Computed values

DFT-PBEsol gives rock-salt SnS (space group Fm-3m, no. 225) a shear modulus (Hill average) of 33.34 GPa, a Young's modulus (Hill average) of 84.51 GPa, an energy relative to the Pnma structure of 37.98 meV/atom, a Poisson's ratio (Hill average) of 0.267, a longitudinal speed of sound in a polycrystal of 4.458 km/s and a transverse speed of sound in a polycrystal of 2.513 km/s. As measured, SnS (Pnma) has a shear modulus of 23.1 GPa (at room temperature, from the speeds of sound, on a sintered polycrystal), a Young's modulus of 39.6 GPa (ultrasonic pulse echo), a Poisson's ratio of 0.37 (ultrasonic pulse echo), a longitudinal speed of sound of 3715 m/s (ultrasonic pulse echo) and a transverse speed of sound of 1701 m/s (ultrasonic pulse echo).
GFN1-xTB (tight binding) gives B1 InN a shear modulus (Hill average) of 73.60 GPa, a Young's modulus (Hill average) of 185.1 GPa, an energy relative to the wurtzite structure of 126.1 meV/atom, a Poisson's ratio (Hill average) of 0.257, a longitudinal speed of sound in a polycrystal of 5.493 km/s and a transverse speed of sound in a polycrystal of 3.140 km/s.
DFT-PBEsol gives Mg4SnSiO8 (space group F-43m, no. 216) a shear modulus (Hill average) of 80.11 GPa, a Young's modulus (Hill average) of 205.5 GPa, an elastic constant C11 of 241.1 GPa, an elastic constant C12 of 115.9 GPa and an elastic constant C44 of 94.48 GPa.
GFN1-xTB (tight binding) predicts that wurtzite InAs (space group P63mc, no. 186) has a shear modulus (Hill average) of 14.67 GPa, a Young's modulus (Hill average) of 40.31 GPa, an elastic constant C11 of 73.50 GPa, an elastic constant C12 of 44.45 GPa, an elastic constant C13 of 37.86 GPa and an elastic constant C33 of 90.93 GPa. As measured, InAs (F-43m) has a shear modulus of 28 GPa and a Young's modulus of 74 GPa.